Simulation summary

| Crystal | Space group | Theory | Remark | V/N [Å³ per atom] | lab value |
|---|---|---|---|---|---|
| O7 Re2 | P2$_1$2$_1$2$_1$ | BLYP | it relaxed far from the starting structure | 27.3 | volume 14.38 Å³/atom (diffraction) |
| Ba1 In2 La2 S7 | Pbam | BLYP | - | 26.8 | - |
| CrB-type YSi | - | r²SCAN | - | 21.7 | - |
| Ir1 Zr1 | Pm$\bar{3}$m | LDA | - | 17.1 | volume 18.26 Å³/atom (diffraction) |
| FeB-type ThSi | - | AM05 | - | 23.4 | volume 24.08 Å³/atom (diffraction) |
| Al2 Fe3 Si4 | Cmcm | r²SCAN | - | 12.2 | volume 12.81 Å³/atom (293 K, diffraction) |
| CoSn-type RhPb | - | PET-OMat (a learned potential that was trained on PBE), at its own relaxed structure and not DFT's | - | 21.6 | volume 20.61 Å³/atom (diffraction) |
| ilmenite-type MnTiO$_3$ | - | BLYP | - | 11.2 | volume 10.89 Å³/atom (diffraction) |
| wolframite-type FeWO$_4$ | - | rev-vdW-DF2 | - | 11.0 | volume 11.25 Å³/atom (diffraction) |
| calcite-type CoCO$_3$ | - | RPBE | - | 10.0 | volume 9.37 Å³/atom (diffraction) |
| pyrite FeS$_2$ | - | r2SCAN+rVV10 | - | 13.0 | volume 13.24 Å³/atom (diffraction) |
| As1 K1 Se2 | Cc | B3LYP | - | 36.2 | As1 K1 Se2 (P1): volume 30.79 Å³/atom (diffraction) |
| Cl3 Zr1 | P6$_3$/mcm | GGA-PBE | - | 34.7 | Cl3 Zr1 (C2/m): volume 40.84 Å³/atom (diffraction) |
| Ge1 Li2 Zn1 | F$\bar{4}$3m | PBE0 | - | 14.3 | volume 14.28 Å³/atom (diffraction) |
| Pt2 Si1 | I4/mmm | vdW-DF2 | - | 17.2 | volume 15.49 Å³/atom (diffraction) |
| CdI2-type MnI$_2$ | - | r²SCAN | - | 35.5 | - |
| L21 Pd$_2$ZrIn | - | rVV10 | - | 18.6 | - |
| YNiSi3 | Cmmm | r²SCAN | - | 16.2 | YNiSi3 (Amm2): volume 16.59 Å³/atom (diffraction) |
| Bi12SiO20 | I23 | B3LYP | - | 16.8 | volume 15.63 Å³/atom (diffraction) |
| tetragonal LiLuF$_4$ | - | vdW-DF2 | - | 12.2 | - |
| Lu2O3 | Ia-3 | r2SCANh | - | 13.9 | volume 14.04 Å³/atom (diffraction) |
| MgCu2-type ScAl$_2$ | - | rev-vdW-DF2 | - | 18.0 | - |
| monoclinic double perovskite Sr$_2$YbNbO$_6$ | - | r2SCAN0 | - | 13.7 | volume 13.83 Å³/atom (295 K, diffraction) |
| LiInS2 | Pna21 | r2SCANh | - | 22.8 | volume 22.43 Å³/atom (diffraction) |